{"compound": "AlO₅Sr₂Y", "space_group": "No. 12", "method": "DFT-r2SCAN", "volume [Å³/atom]": 13}
{"compound": "ordered Cr₂Se₀.₅S₂.₅", "space_group": "No. 45", "method": "r2SCAN+rVV10", "volume [Å³/atom]": 18}
{"compound": "Ag₇Ti", "space_group": "No. 225", "method": "DFT-r2SCAN", "volume [Å³/atom]": 18}
{"compound": "Mg2ZnO3", "space_group": "P-3m1", "method": "DFT-r2SCAN", "volume [Å³/atom]": 9}
{"compound": "Ca3Sb", "space_group": "Cmcm", "method": "DFT-r2SCAN", "volume [Å³/atom]": 35}
{"compound": "PtSO₄ (platinum(II) sulfate)", "space_group": "No. 84", "method": "HSEsol", "volume [Å³/atom]": 14}
{"compound": "NiPdF4", "space_group": "P21/c", "method": "r2SCAN+U", "volume [Å³/atom]": 12}
{"compound": "FFe₂O₄V", "space_group": "No. 141", "method": "r2SCAN+U", "volume [Å³/atom]": 13}
{"compound": "Ge₃N₄ (trigermanium tetranitride)", "space_group": "No. 121", "method": "DFT-r2SCAN", "volume [Å³/atom]": 12}
{"compound": "Ta₂ZnZr", "space_group": "No. 99", "method": "DFT-r2SCAN", "volume [Å³/atom]": 18}
{"compound": "Au₂SbSe₃", "space_group": "No. 12", "system": "no spin", "method": "r2SCAN+rVV10", "volume [Å³/atom]": 26}
{"compound": "Cu₄Nb", "space_group": "No. 194", "method": "DFT-r2SCAN", "volume [Å³/atom]": 13}
{"compound": "Te₇Ti₃", "space_group": "No. 12", "method": "r2SCAN+rVV10", "volume [Å³/atom]": 28}
{"compound": "Bi₂LaSbZn₃", "space_group": "No. 160", "method": "r2SCAN+D4", "volume [Å³/atom]": 28}
{"compound": "defect chalcopyrite ZnGa2S4", "space_group": "I-4", "method": "DFT-r2SCAN", "volume [Å³/atom]": 21}
{"compound": "MnO (manganous oxide)", "space_group": "No. 119", "measured": "MnO (Fm-3m): volume 10.97 Å³/atom (diffraction)", "method": "DFT-HSE06", "volume [Å³/atom]": 13}
{"compound": "Al₂C₃Nb", "space_group": "No. 14", "method": "r2SCAN+rVV10", "volume [Å³/atom]": 12}
{"compound": "AlN₄TaTi", "space_group": "No. 12", "method": "DFT-r2SCAN", "volume [Å³/atom]": 11}
{"compound": "Hf₂O₇W", "space_group": "No. 2", "system": "no spin", "method": "r2SCAN+rVV10", "volume [Å³/atom]": 12}
{"compound": "Ag₃Br₆Lu", "space_group": "No. 12", "method": "r2SCAN+rVV10", "volume [Å³/atom]": 27}
{"compound": "NiSrW₂", "space_group": "No. 11", "method": "DFT-r2SCAN", "volume [Å³/atom]": 23}
{"compound": "Ir2O3", "space_group": "R-3c", "method": "DFT-r2SCAN", "volume [Å³/atom]": 11}
{"compound": "Br₇MoTc", "space_group": "No. 2", "method": "r2SCAN+rVV10", "volume [Å³/atom]": 28}
{"compound": "Na2TeO4", "space_group": "Pbcn", "measured": "volume 13.22 Å³/atom (diffraction)", "method": "r2SCAN+rVV10", "volume [Å³/atom]": 13}